{"compound": "Ta3W3C2N", "space_group": "P3", "method": "DFT (LDA)", "electronic DOS in a window of about ±0.2 eV centered on the Fermi energy [states/eV per atom]": 0.404}
{"compound": "fcc Ru", "method": "DFT-PBEsol", "electronic DOS in a window of about ±0.2 eV centered on the Fermi energy [states/eV per atom]": 1.045, "average electron speed at the Fermi level [10⁵ m/s]": 6.957, "arithmetic mean of the Voigt and Reuss shear moduli [GPa]": 208.0, "VRH Young's modulus [GPa]": 519.0, "C11 [GPa]": 525.2, "C12 [GPa]": 251.1, "measured": "Ru (hcp, P63/mmc): shear modulus = 173 GPa, Young's modulus = 414 GPa (293 K, static)"}
{"compound": "SnSi4C2Ge3", "space_group": "Cm", "system": "+2% uniaxial deformation along [001]", "method": "GFN1-xTB (tight binding)", "electronic DOS in a window of about ±0.2 eV centered on the Fermi energy [states/eV per atom]": 0.029, "strain energy Es [meV atom⁻¹]": 3.849, "tension-positive uniaxial stress [GPa]": 3.402}
{"compound": "WMoO6", "space_group": "P4/mmm", "method": "DFT-PBEsol", "remark": "doubtful", "electronic DOS in a window of about ±0.2 eV centered on the Fermi energy [states/eV per atom]": 0.078}
{"compound": "fcc Au", "method": "DFT-PBE", "electronic DOS in a window of about ±0.2 eV centered on the Fermi energy [states/eV per atom]": 0.291, "average electron speed at the Fermi level [10⁵ m/s]": 13.30, "arithmetic mean of the Voigt and Reuss shear moduli [GPa]": 18.72, "VRH Young's modulus [GPa]": 53.78, "C11 [GPa]": 155.5, "C12 [GPa]": 133.5, "measured": "shear modulus = 27 GPa (polycrystal, pure, annealed), Young's modulus = 78 GPa (fcc), C11 = 196 GPa (single crystal), C12 = 157 GPa (fcc, single crystal, 298 K)"}
{"compound": "ZrWN2", "space_group": "R-3m", "method": "DFT-PBEsol", "electronic DOS in a window of about ±0.2 eV centered on the Fermi energy [states/eV per atom]": 0.461, "average electron speed at the Fermi level [10⁵ m/s]": 6.261}
{"compound": "CaMgHfGe2", "space_group": "Cmmm", "system": "+1% biaxial strain in the (001) plane", "method": "DFT-PBEsol", "electronic DOS in a window of about ±0.2 eV centered on the Fermi energy [states/eV per atom]": 0.300, "strain energy Es [meV atom⁻¹]": 1.700, "avg. in-plane stress (+ = tension) [GPa]": 1.301}
{"compound": "tetragonal SrRuO3", "space_group": "I4/mcm", "system": "+3% uniaxial deformation along [110]", "method": "DFT-PBE", "electronic DOS in a window of about ±0.2 eV centered on the Fermi energy [states/eV per atom]": 0.493, "spin polarization near the Fermi level [%]": -31.05, "maximum local spin moment [Bohr magnetons]": 1.280, "strain energy Es [meV atom⁻¹]": 7.305, "tension-positive uniaxial stress [GPa]": 6.078, "measured": "unstrained SrRuO3 (Pnma): ordered moment = 1.4 μB (for Ru, neutron powder diffraction)"}